Calculated properties

Na$_{2}$La$_{2}$SbCl$_{5}$ (I4/mmm, No. 139), at 1 GPa
functional: r²SCAN+D3(BJ)
unit-cell edge length a: 6.065 Å
lattice parameter c: 17.55 Å
theoretical density: 3.204 g/cc
avg. NN distance r$_{NN}$: 2.860 Å
min. La–1NN distance: 2.734 Å
maximum first-shell La–neighbour separation r$_{max}$: 3.033 Å

ordered In$_{0.25}$Al$_{0.75}$Sb$_{0.25}$As$_{0.75}$ (P3m1, No. 156), -2% biaxial strain in the (0001) plane
functional: HSE06
unit-cell edge length a: 4.081 Å
lattice parameter c: 13.84 Å
theoretical density: 4.511 g/cc
avg. NN distance r$_{NN}$: 2.489 Å
min. In–1NN distance: 2.570 Å
maximum first-shell In–neighbour separation r$_{max}$: 2.801 Å

ordered Ga$_{0.75}$Al$_{0.25}$Te$_{0.25}$Se$_{0.75}$ (P3m1, No. 156), at 4 GPa
functional: HSE06+D3
unit-cell edge length a: 3.754 Å
lattice parameter c: 31.06 Å
theoretical density: 5.264 g/cc
avg. NN distance r$_{NN}$: 2.450 Å
min. Al–1NN distance: 2.430 Å
maximum first-shell Al–neighbour separation r$_{max}$: 2.569 Å

Mn$_{3}$Pt$_{4}$Ni$_{4}$ (Immm, No. 71)
functional: PBEsol
remark: not the ground state
unit-cell edge length a: 2.695 Å
b: 3.530 Å
lattice parameter c: 29.39 Å
theoretical density: 14.02 g/cc
avg. NN distance r$_{NN}$: 2.550 Å
min. Mn–1NN distance: 2.532 Å

Co$_{3}$Al$_{2}$ (R$\bar{3}$m, No. 166), +1.6% uniaxial strain along [0001]
functional: r²SCAN
unit-cell edge length a: 4.933 Å
lattice parameter c: 18.46 Å
theoretical density: 5.908 g/cc
avg. NN distance r$_{NN}$: 2.468 Å
min. Al–1NN distance: 2.472 Å
maximum first-shell Al–neighbour separation r$_{max}$: 2.617 Å

beta-MnB, -0.75% biaxial strain in the (010) plane
functional: r²SCAN
unit-cell edge length a: 5.446 Å
b: 2.969 Å
lattice parameter c: 4.078 Å
theoretical density: 6.622 g/cc
avg. NN distance r$_{NN}$: 1.977 Å
min. B–1NN distance: 1.801 Å
measured: MnB (Pnma): a = 5.56, b = 2.977, c = 4.145 Å (diffraction, on the paper's own axes); unstrained MnB (Pnma): density 6.2 g/cm³ (288 K)

C$_{8}$H$_{8}$OSe$_{2}$ (P$\bar{1}$, No. 2), at 1 GPa
functional: HSE06+D3
unit-cell edge length a: 6.742 Å
b: 7.850 Å
lattice parameter c: 8.112 Å
theoretical density: 2.354 g/cc
avg. NN distance r$_{NN}$: 1.225 Å
min. C–1NN distance: 1.086 Å

CaO
functional: HSE06
unit-cell edge length a: 4.798 Å
theoretical density: 3.372 g/cc
avg. NN distance r$_{NN}$: 2.399 Å
min. O–1NN distance: 2.399 Å
maximum first-shell O–neighbour separation r$_{max}$: 2.399 Å
measured: a = 4.81 Å (cubic, powder, 298 K, X-ray diffraction), density 3.32 g/cm³ (293 K, approximate)